## beta-ZnP2, chromium substituting for phosphorus (Cr(P))
r²SCAN, against HSE06's band edges results
defect's donor level, below the conduction-band bottom: 1.13 eV
defect's acceptor level, above the valence-band top: 0.65 eV
defect's deepest level, from the nearer band edge: 0.65 eV

## monoclinic HfO2 (P21/c), (11-1) surface
r2SCAN results
semilocal electron affinity: 2.60 eV
semilocal ionisation energy: 7.22 eV
measured: HfO2 (phase not stated): electron affinity = 2.5 eV

## FeCo2B (Pnma)
r2SCAN results
volume: 9.5 Å³ per atom

## InMo3Se3 (P63/m), neutral vacant selenium site (Va(Se)), Se-rich
r2SCAN results
formation energy: 3.20 eV

## allabogdanite (Fe2P) (Pnma)
r2SCAN results
largest atomic moment: 2.72 μB
magnetisation: 1.07 T
size of the spin polarisation at Fermi level: 50 %
lead of parallel spins over the best other order: 126 meV per magnetic atom
measured: Fe2P (P-62m): ordered moment = 0.92 μB (single crystal, for Fe, 77 K, polarized neutron diffraction at liquid-nitrogen temperature); Fe2P (hexagonal Fe2P type, P-62m): saturation moment per atom = 0.9567 μB (magnetisation)

## (101) L10 TiGa surface, slab: large
r2SCAN results
adsorption energy of F by r2SCAN: -2.396 eV

## α-CaZn2(PO4)2, silver interstitial (Ag(i))
r2SCAN results
binding energy of one added Ag atom: -2.65 eV
volume that one added Ag atom takes up: 7.3 Å³
change of the cell's net moment with one Ag atom added: 0.00 μB

## YSbSe3 (R3m)
r²SCAN+D4 results
bulk modulus: 33 GPa

## Nb8Ga (Fmmm)
r2SCAN results
formation energy: -0.06 eV per atom

## (001) Bi2OSe2 surface (P4/nmm), atoms: as cut
r²SCAN+rVV10 results
semilocal ionisation energy: 5.23 eV
semilocal electron affinity: 4.34 eV

## Sc2Co3Si (P63/mmc)
r2SCAN results
largest atomic moment: 1.44 μB
magnetisation: 0.00 T
size of the spin polarisation at Fermi level: 0.00 %
lead of parallel spins over the best other order: -6 meV per magnetic atom

## Ag2SnTe2S (Cc)
r2SCAN results
bulk modulus: 42 GPa

## CdHfO3 (R-3)
DD-r²SCANH with spin-orbit coupling results
excess of the least direct gap over the band gap by DD-r2SCANH: 0.14 eV

## (111) HoPt7 surface (Fm-3m)
RPBE results
adsorption energy of N by RPBE: 0.74 eV

## (11-22) Mn5Si3-type Zr5Si3 surface (P63/mcm), slab: large
RPBE results
adsorption energy of H by RPBE: -1.09 eV

## W15CoRu48 (Fmm2)
r2SCAN results
remark: the magnetic order is undecided
magnetic moment: 0.00 μB per atom

## Sr15Cu8ScO24 (C2)
r²SCAN+U results
volume: 14.3 Å³ per atom

## CaPdIn2 (Cmcm)
r2SCAN results
volume: 22.7 Å³ per atom

## Cu2ZnSnTe2Se2 (P1)
r2SCAN results
volume: 25.8 Å³ per atom

## Sb2TeSe2 (R3m)
G0W0 from r²SCAN (with r²SCAN's spin-orbit coupling added) results
computed least direct gap by G0W0 with spin-orbit coupling: 0.28 eV
computed excess of the least direct gap over the band gap by G0W0 with spin-orbit coupling: 0.00 eV

## CsK2Au3Sb2 (R-3m)
r²SCAN+rVV10 results
density: 6.98 g/cm³
energy above competing phases: -18 meV/atom
cohesive energy: 3.00 eV/atom

## Ba4Ta2O9 (P63/m)
HSE06 results
complexity factor of the electrons in HSE06: 3
electron mass in HSE06, in the lightest direction: 0.91 mₑ
electron mass in HSE06, in the heaviest direction: 0.98 mₑ
least vertical distance from the electrons' band to the next, near its edge, in HSE06: 0.12 eV
assured complexity factor of the electrons in HSE06: 0.9
assured density-of-states mass of the electrons in HSE06: 0.76 mₑ

## Ag2CdGeS4 (Pmn21)
r²SCAN+rVV10 results
shear modulus: 15 GPa
Young's modulus: 41 GPa

## Ca2MnGe2O7 (P-421m)
HSE06 results
computed band gap: 3.38 eV

## Zn12Ge5O20(CO4) (P1), (10-2)-oriented surface
r2SCAN results
surface energy: 0.99 J/m²

## TiIrO4 (Cmmm), neutral vacant oxygen site (Va(O))
r2SCAN results
energy of a vacancy of the most electronegative element: 3.76 eV
change of the net moment by a vacancy: 0.00 μB

## Bi4GeS7 (C2/m), against: CdTe
G0W0 from r²SCAN results
computed band gap by G0W0: 1.10 eV

## CrTiTaO6 (P42nm)
r²SCAN+U results
energy to give off O2: 7.18 eV per molecule
mass that the first step gives off as O2: 2.1 %

## Zr35Ti36NbAl36 (R-3m)
r2SCAN results
magnetic moment: 0.00 μB per atom

## LaGd15Cu16O48 (R32)
HSE06 results
formation energy: -1.94 eV per atom

## BaEuO2 (R-3m)
r2SCAN results
remark: the magnetic order is undecided
largest atomic moment: 6.56 μB
magnetisation: 0.00 T
size of the spin polarisation at Fermi level: 0.00 %
lead of parallel spins over the best other order: -2 meV per magnetic atom

## tetragonal TmAgTe2
HSE06 results
remark: 4f levels left out
computed least direct gap: 1.44 eV